Computed values

AlCl3 [R-3c] | DFT-r2SCAN | volume 20.3 Å^3/atom; vs expt.: AlCl3 (C2/m): volume = 22.09 Å³/atom (diffraction)
tetragonal In4P3As [P-4m2, No. 115] | AM05 | ΔHf -0.21 eV per atom
AgLi7O4 [R-3m] | DFT-PBE (remark: doubtful) | electron band mass 0.86 m_e
AsNbO4 [Pna21] | revPBE | electron band mass 3.13 m_e
trigonal InGa2Sb3 [P3m1, No. 156] | DFT (LDA) | volume 29.8 Å^3/atom
hexagonal NdMnSn [P6_3mc, No. 186] | DFT-PBE | volume 24.4 Å^3/atom
hexagonal InSe [P6_3/mmc, No. 194] | PBEsol+D3(BJ) | DOS at EF 0.297 states/eV per atom | average Fermi velocity 8.146 10⁵ m/s
trigonal AlCu2InO4 [P-3m1, No. 164] | r²SCAN+D3(BJ) (remark: doubtful) | mh* (harmonic average over directions) 3.367 m_e
Fe5Co4Ni [Cmmm], +1.6% biaxial strain in the (001) plane | DFT-PBEsol | magnetization M 2.12 Bohr magnetons per atom; vs expt.: unstrained Fe5Co4Ni (alloy, Im-3m): saturation moment per atom = 2.126 μB (300 K, VSM saturation at room temperature)
rhombohedral B6P [R-3m, No. 166] | DFT-PBE (remark: doubtful) | mh* (harmonic average over directions) 0.715 m_e
K3CuCr2O8 [P-3m1] | DFT-PBE (remark: doubtful: it includes the strain energy of another functional's geometry) | ΔHf -1.78 eV per atom
tetragonal WCo3PtFe3 [P-4m2, No. 115] | MACE-MPA-0 (machine-learned potential) | B0 192 GPa